hexagonal BP (P6₃/mmc, hexagonal), +1% uniaxial strain along [1-100] / LDA / mean atomic volume: 16 Å³ per atom; vs measured: unstrained BP (F-43m): volume 11.68 Å³/atom (diffraction)
wurtzite InSb (P6₃mc, hexagonal) / PET-MAD-S 1.6 (machine-learned potential) / compression modulus: 44 GPa; vs measured: InSb (zincblende, F-43m): bulk modulus 48 GPa (low-temperature limit)
cubic Laves phase Zn₂Mg, started as Fd-3m / GGA-PBEsol (remark: doubtful) / relative energy vs. the P63/mmc polymorph: 1.04 meV/atom
orthorhombic MoTaV₂Si₄ (Pmm2, orthorhombic) / SevenNet-l3i5 (machine-learned potential) (remark: doubtful: it relaxed to a cell whose proportions differ from the given one's by over 8%) / mean atomic volume: 14 Å³ per atom
monoclinic NiTiZr₂Si₄ (Pm, monoclinic), -3% uniaxial strain along [010], other dimensions held / r²SCAN / density of states N(E) averaged over approximately EF ± 0.2 eV: 0.445 states/eV per atom / strain energy per atom: 11.99 meV/atom / uniaxial tensile stress (negative in compression): -8.433 GPa
YFe4Al8 (I4/mmm), -1.6% biaxial strain in the (001) plane / PET-OMat-S (machine-learned potential) / mean atomic volume: 14 Å³ per atom
monoclinic PbCu₂O₂ (C2/c, monoclinic) / WC / computed electronic band gap: 0.4 eV; vs measured: band gap 1.7 eV (powder, optical measurement)
Mg2STe (P4/mmm) / GGA-PBE / mean atomic volume: 22 Å³ per atom
GeSi3 (R3m), +1.5% biaxial strain in the (0001) plane / r2SCAN+rVV10 / strain energy per atom: 6.260 meV/atom / average in-plane stress (tensile positive): 3.196 GPa
trigonal In₂NAs (P3m1, trigonal) / GGA-PBEsol / lowest zone-center optical phonon frequency (negative if imaginary): 47.34 1/cm
MnGaSe2Br (P2/m) / GGA-PBEsol (remark: not the ground state) / density: 5.100 g/cm3 / mean nearest-neighbour distance: 2.541 angstrom / unit-cell parameter a: 4.113 angstrom / b-axis lattice constant: 3.638 angstrom / length of lattice vector c: 8.003 angstrom / conventional unit cell angle β: 99.73 degrees
tetragonal ScAgCs₂Cl₆ (P4/mmm, tetragonal), +1.5% biaxial strain in the (001) plane / LDA / mean atomic volume: 27 Å³ per atom
CsKHfF6 (P3m1), +1.2% biaxial strain in the (0001) plane / GGA-PBEsol / unit-cell parameter a: 6.241 angstrom / length of lattice vector c: 4.802 angstrom / density: 4.762 g/cm3 / mean nearest-neighbour distance: 2.194 angstrom / shortest center-to-vertex distance in the Cs coordination polyhedron: 3.017 angstrom / maximum first-shell bond length around cesium: 3.164 angstrom
trigonal Ga₂InAs₃ (P3m1, trigonal), +0.8% biaxial strain in the (10-10) plane / GGA-PBEsol / lowest zone-center optical phonon frequency (negative if imaginary): 42.83 1/cm
NaWO2 (R-3m) / r²SCAN / density: 9.660 g/cm3 / mean nearest-neighbour distance: 2.178 angstrom / unit-cell parameter a: 2.812 angstrom / length of lattice vector c: 17.99 angstrom / average distance from the W site to its 6 nearest neighbors: 2.145 angstrom
rhombohedral Sn₂NiPtTi₂ (R3m, rhombohedral) / GW (G0W0 from PBEsol) / computed electronic band gap: 0.8 eV
B2 TiCo (Pm-3m, cubic) / GGA-PBE / density: 6.696 g/cm3 / mean nearest-neighbour distance: 2.582 angstrom / unit-cell parameter a: 2.981 angstrom / average distance from the Ti site to its 8 nearest neighbors: 2.582 angstrom; vs measured: a = 2.993 Å (B2)
gamma-CuTi (P4/nmm, tetragonal) / r²SCAN / electronic density of states at the Fermi level N(EF): 0.584 states/eV per atom / mean Fermi speed: 3.981 10⁵ m/s
tetragonal Al₂NiRu (P4/mmm, tetragonal), +0.8% biaxial strain in the (001) plane / GGA-PBE / lowest zone-center optical phonon frequency (negative if imaginary): 154.2 1/cm
rhombohedral SnZnN₂ (R3m, rhombohedral), at 9 GPa / GGA-PBEsol / unit-cell parameter a: 3.325 angstrom / length of lattice vector c: 16.03 angstrom / density: 6.884 g/cm3 / mean nearest-neighbour distance: 2.001 angstrom / shortest center-to-vertex distance in the Zn coordination polyhedron: 1.986 angstrom / maximum first-shell bond length around zinc: 2.034 angstrom
orthorhombic ordered AlSe₀.₅S₀.₅ (Pmn2₁, orthorhombic), +1% uniaxial strain along [001], other dimensions held / HSE06@PBE / computed electronic band gap: 2.4 eV
orthorhombic ordered In₀.₅Ga₀.₅As₀.₅Sb₀.₅ (Pmm2, orthorhombic), +1.5% biaxial strain in the (010) plane / GGA-PBEsol / strain energy per atom: 4.016 meV/atom / average in-plane stress (tensile positive): 1.534 GPa
orthorhombic NbTi₂CN₂ (Amm2, orthorhombic), -0.5% biaxial strain in the (100) plane / r²SCAN / computed electronic band gap: 0.0 eV
Pb3CdTe4 (Imma) / r²SCAN / mean atomic volume: 33 Å³ per atom
hexagonal Cu₂InSb (P-6m2, hexagonal) / SevenNet-0 (machine-learned potential) (remark: without LO-TO splitting) / ω_max(Γ): 206 1/cm
monoclinic ordered Ba₀.₂₅Ca₀.₇₅O (C2/m, monoclinic) / revTPSS / computed direct band gap: 3.050 eV
quartz (SiO₂) (P3₂21, trigonal) / rigid-ion Morse (force field) / relative energy vs. the P212121 polymorph: -58.12 meV/atom
monoclinic Zr₂HfCo₆Si₆ (C2/m, monoclinic) / MS2 / density of states N(E) averaged over approximately EF ± 0.4 eV: 0.427 states/eV per atom
cubic Te (Pm-3m, cubic), started as R-3m / LDA / density of states N(E) averaged over approximately EF ± 0.4 eV: 0.571 states/eV per atom / relative energy vs. the Pm-3m polymorph: 0.00 meV/atom
cubic Au₃NaS₂ (Fd-3m, cubic) / LDA (remark: without LO-TO splitting) / ω_max(Γ): 332 1/cm
trigonal ordered Cd₀.₅Zn₀.₅Se (P3m1, trigonal) / PBEsol+D3 / mean atomic volume: 25 Å³ per atom
cubic ordered Ba₀.₅Sr₀.₅TiO₃ (Fm-3m, cubic), +3% biaxial strain in the (001) plane / GLLB-SC / computed electronic band gap: 3.7 eV; vs measured: Ba0.5Sr0.5TiO3 (alloy, Pm-3m): optical gap 3.96 eV (film)